DFT results

Formula; Symmetry; Case; Theory; Remark; V/N [Å3/atom]; measured
orthorhombic Ru3Co; Pmm2; -; PET-OMat-S (machine-learned potential); -; 13.0; -
wurtzite ZnTe; P63mc; -; PBE+D3(BJ); -; 28.2; volume = 27.59 Å³/atom (diffraction)
trigonal CaMn2Sb2; P-3m1; under 4 GPa; PBEsol; -; 22.4; -
tetragonal cobalt(II) fluoride; P4_2/mnm; -; PBE; not the ground state; 12.0; volume = 11.68 Å³/atom (diffraction)
monoclinic SnGeSb2Te5; Cm; +2% (010) biaxial strain; PBEsol; -; 32.3; -
orthorhombic Sr2SnTiO6; Pmm2; -; rigid-ion Morse (force field); doubtful; 12.8; -
orthorhombic zinc metasilicate; Ibam; -; rigid-ion Morse (force field); -; 14.1; ZnSiO3 (C2/c): volume = 11.05 Å³/atom (diffraction)
monoclinic Ga2AlAs3; Cm; -; PBE; -; 23.9; -
triclinic ordered Cd0.25Zn0.75O; P1; P1 atomic arrangement with 42% mixed pairs; PBEsol; -; 12.9; -
cubic NbRh3; Pm-3m; -; PBE; -; 14.8; volume = 14.34 Å³/atom (diffraction)
GaVO4; I-4m2; -; PET-OMAD-S (machine-learned potential); -; 10.9; -
PtCuCo; F-43m; -; PET-OMat-S (machine-learned potential); -; 15.0; -
Ge6TeSe5; Cm; +1.2% uniaxial strain along [001]; MACE-MPA-0 (machine-learned potential); -; 24.5; -
orthorhombic AgHgS; Cmcm; -; PBEsol; -; 24.9; -
tetragonal Fe3Ni2; P4/mmm; -2.4% (001) biaxial strain; PET-OMat-S (machine-learned potential); -; 10.9; -
cubic CoNi3V8; Pm-3m; -; PBE; -; 14.5; -